Simulation summary

Calculations on Rb2GaH5 (I4mm) (in the unit cell of Rb2AuH5) with HSE06 yield a calculated band gap of 2.15 eV.
Calculations on TlAlPAs (R3m) with HSE06 yield a calculated band gap of 0.85 eV.
Calculations on Na2RuBr6 (R-3) with HSE06 yield a magnetic moment of 0.22 μB/atom.
With LDA, we obtain for nickel germanide (P2_13) a volume of 12.3 Å³/atom. Measurements on NiGe (Pnma) find a volume of 13.40 Å³/atom (diffraction).
Calculations on RhAl3 (Pmmn) with r2SCAN yield a formation energy of -0.62 eV/atom.
Calculations on cubic perovskite SrFeO3 (Pm-3m) (+3% biaxial strain in the (110) plane) with PBEsol+DMFT yield a largest lasting moment of a d shell in the paramagnet of 3.761 μB and a largest instantaneous moment of a d shell of 3.921 μB.
Calculations on β-tellurium trioxide (-4.5% (11-20) biaxial strain) with PBEsol+D3(BJ) yield an energy relative to the unstrained cell of 51.91 meV/atom and a mean in-plane stress, positive in tension of -16.82 GPa.
With r2SCAN+rVV10, we obtain for TiV2MoO6 (R3) (+2.4% biaxial strain in (11-20), no Poisson relaxation) (remark: doubtful) a magnetic moment of 0.20 μB/atom.
With r2SCAN, we obtain for IrCd2 (Fm-3m) a resistivity at 300 K of 6.2 μΩ cm.
With PBEsol, we obtain for LaAu2Si2 (I4/mmm) (remark: without LO-TO splitting) a highest zone-center phonon of 427 cm-1.
With HISS, we obtain for GaAl3P3Sb (Cm) (-1% strain applied along the [010] axis) a calculated smallest direct gap of 1.327 eV, an energy relative to the unstrained cell of 0.928 meV/atom and a uniaxial stress, positive in tension of -1.349 GPa.
Calculations on BaCuSi (P6_3/mmc) with PBEsol yield a density of states within about 0.2 eV of the Fermi level of 0.694 states/eV per atom, a Drude plasma energy (mean over directions) of 4.510 eV, a Drude plasma energy (in the basal plane) of 5.260 eV, a Drude plasma energy (along c) of 2.388 eV, a resistivity times mean free path, ρλ (mean over directions) of 13.85 10⁻¹⁶ Ω m² and a resistivity times mean free path, ρλ (in the basal plane) of 10.91 10⁻¹⁶ Ω m².